Formula, Symmetry, Case, lab value, Functional, Remark, Result
RuSi15N32, R-3, -, -, DFT (r2SCAN), -, mean atomic volume 7.5 Å³ per atom
InGe6Te8, R-3, -, -, optB88-vdW, -, magnetization M 0.00 Bohr magnetons per atom
Ti3N2, R-3c, Ni in an interstitial position, -, DFT (r2SCAN), -, E_b of one added Ni atom -2.96 eV; effective volume of one added nickel atom 10.9 Å³; net spin moment change of the simulation cell after inserting one nickel atom 0.00 μB
Mo2CuO7, P2/c, -, -, hybrid DFT (HSE06), -, magnetization M 0.00 Bohr magnetons per atom
Y16Mo15O48S, P1, -, -, r²SCAN+U, -, formation energy from the elements -2.90 eV/atom
4H-SrMnO3, P63/mmc, -, -, r²SCAN+U+rVV10, -, magnetization M 0.00 Bohr magnetons per atom
Ni2UGe2, I4/mmm, -, -, DFT (r2SCAN), -, magnetization M 0.00 Bohr magnetons per atom
pyrite-type NiP2, -, -, NiP2 (C2/c): volume = 14.50 Å³/atom (diffraction), DFT (r2SCAN), -, mean atomic volume 13.4 Å³ per atom
Sn2Fe, I4/mcm, (101) face, -, RPBE, -, RPBE adsorption energy of H 0.12 eV; RPBE adsorption energy of S -0.59 eV; ΔE_H* − ΔE_S* (RPBE) 0.71 eV
tetragonal spinel NbZnLiO4, -, -, -, hybrid DFT (HSE06), -, computed direct gap E_g^dir 4.73 eV
Ir3Lu2Si5, Ibam, -, -, RPBE, −4.30 eV on another face, ΔE(*O) − ΔE(*OOH) (GGA-RPBE) -3.82 eV
Mg2LiIO6, R3, -, -, DFT (r2SCAN), -, formation energy from the elements -1.81 eV/atom